First-principles data

rSCAN run on ZrTiNi2Si4 (Pm, monoclinic) finished: mean density of states in a window of roughly ±0.2 eV centred on E_F = 0.296 states/eV per atom
MACE-MPA-0 (machine-learned potential) run on HfPbSi2O8 (I-4m2, tetragonal) finished: elastic tensor component C44 = 71.33 GPa
SCAN run on Cd3SSeTe (P3m1), +1.5% biaxial strain in the (0001) plane finished: volume per atom = 29.9 Å3/atom
PBE+D3(BJ) run on WMoS4 (Pmma), at 3 GPa finished: volume per atom = 16.6 Å3/atom
r²SCAN+D4 run on Ag2Cu2Cl3Br (Pmm2, orthorhombic) (remark: doubtful: it includes the strain energy of another functional's geometry) finished: E_form = -0.50 eV/atom
GGA-PBEsol run on Hg4SeTe2S (Aem2, orthorhombic), -0.75% isotropic strain within the (001) plane finished: maximum first-shell bond length around tellurium = 2.813 angstrom, lattice strain perpendicular to the (001) planes = 1.092 %
r²SCAN run on MnCoPtPd (Pmmm, orthorhombic) finished: mean density of states in a window of roughly ±0.2 eV centred on E_F = 0.643 states/eV per atom, ⟨v_F⟩ = 4.351 10⁵ m/s, spin polarization ratio near the Fermi energy = -50.33 %, largest on-site spin moment = 3.950 μ_B
GGA-PBE run on Ni2InSn (Fm-3m, cubic), +1% isotropic strain within the (001) plane finished: crystal density = 9.121 g/cm3, mean distance to the closest neighbouring atom = 2.748 angstrom, shortest In–neighbor distance in the first coordination shell = 2.748 angstrom, maximum first-shell bond length around indium = 2.748 angstrom, lattice strain perpendicular to the (001) planes = -1.311 %
GGA-PBE run on CsGeI2Br (Pmmm, orthorhombic), 0.5 GPa finished: maximum first-shell bond length around iodine = 3.050 angstrom, relative change in volume ΔV/V_0 = -2.797 %
GGA-PBE run on ScFeGe (P-62m, hexagonal) finished: cell length a = 6.483 angstrom, unit cell dimension c = 3.961 angstrom, crystal density = 5.992 g/cm3, mean distance to the closest neighbouring atom = 2.582 angstrom; vs lab value: a = 6.547 Å
GGA-PBE run on chalcopyrite MgSiP2, +0.8% uniaxial deformation along [001] finished: CBM effective mass = 0.36 m_e
DFT-LDA run on NbWS2Te2 (P-6m2, hexagonal), applied [11-20]–[1-100] shear of +3.6% finished: mean density of states in a window of roughly ±0.2 eV centred on E_F = 0.621 states/eV per atom
PET-OMat-S (machine-learned potential) run on In3P2As (C222, orthorhombic) finished: volume per atom = 27.5 Å3/atom
SevenNet-l3i5 (machine-learned potential) run on Sc2InGaO6 (R3, rhombohedral) finished: volume per atom = 11.8 Å3/atom
DFT-LDA run on Ge9Si (R3m), +1% uniaxial strain along [11-20] finished: strain averaged over the two transverse directions = -0.200 %
GGA-PBE run on IrNiGeSi (Pm, monoclinic) finished: volume per atom = 14.3 Å3/atom
PW91 run on rock salt GdN finished: net spin moment = 3.50 μB/atom; vs lab value: saturation moment per atom 3.5 μB
GGA-PBEsol run on B1 SrO, +2% strain along [001], no Poisson relaxation (remark: without LO-TO splitting) finished: highest optical phonon frequency at Γ = 210 cm⁻¹; vs lab value: unstrained SrO (Fm-3m): highest zone-centre phonon 224.2 cm⁻¹ (TO mode)
r²SCAN run on KNaCrO3 (C2/c, monoclinic) finished: net spin moment = 0.33 μB/atom
GGA-PBE run on rutile HfO2 (P42/mnm, tetragonal) finished: compression modulus = 213 GPa; vs lab value: HfO2 (PbCl2 type, Pnma): bulk modulus 340 GPa
GFN1-xTB (tight binding) run on In6P4SbAs (C2, monoclinic), applied [100]–[010] shear of +1.8% finished: strain-induced change in total energy = 0.621 meV atom⁻¹, shear stress τ = 0.411 GPa
PET-OMAD-S (machine-learned potential) run on ordered PtGe0.375Si0.625 (Pm, monoclinic), +1% uniaxial deformation along [100] finished: volume per atom = 15.4 Å3/atom
GGA-PBE run on VSi (Pnma, orthorhombic) finished: E_form = -0.40 eV/atom
PBEsol+U run on Sr2TiVO6 (P4/mmm, tetragonal) finished: net spin moment = 0.10 μB/atom
GGA-PBE run on ordered In0.5Ga0.5Te (P4/mmm, tetragonal) finished: mean density of states in a window of roughly ±0.2 eV centred on E_F = 0.479 states/eV per atom, ⟨v_F⟩ = 7.677 10⁵ m/s
LDA (VWN) run on cubic CsPbBr3 (Pm-3m, cubic) finished: direction-averaged hole mass m_h (harmonic mean) = 0.152 m_e; vs lab value: CsPbBr3 (Pnma): hole mass 0.26 m_e (angle-resolved photoelectron spectroscopy)
GGA-PBE run on EuPdCdCu (F-43m, cubic) finished: ⟨v_F⟩ = 6.707 10⁵ m/s, largest on-site spin moment = 6.947 μ_B
r²SCAN run on MnZnSb2O7 (C2, monoclinic) finished: largest on-site spin moment = 4.538 μ_B
DFT-LDA run on CrMn2GaN (P42/mmc, tetragonal) finished: E_form = -0.46 eV/atom
GGA-PBEsol run on ScCu2GaO4 (P-3m1, trigonal), +3% isotropic strain within the (0001) plane finished: CBM effective mass = 0.46 m_e
DFT-LDA run on Ga5SbN4As2 (P3m1, trigonal) finished: mean density of states in a window of roughly ±0.4 eV centred on E_F = 0.155 states/eV per atom
GW (G0W0 from LDA) run on B1 CsBr, -1.5% isotropic strain within the (001) plane finished: calculated smallest valence-to-conduction band gap at the same k-point = 6.613 eV; vs lab value: unstrained CsBr (Pm-3m): band gap 7.3 eV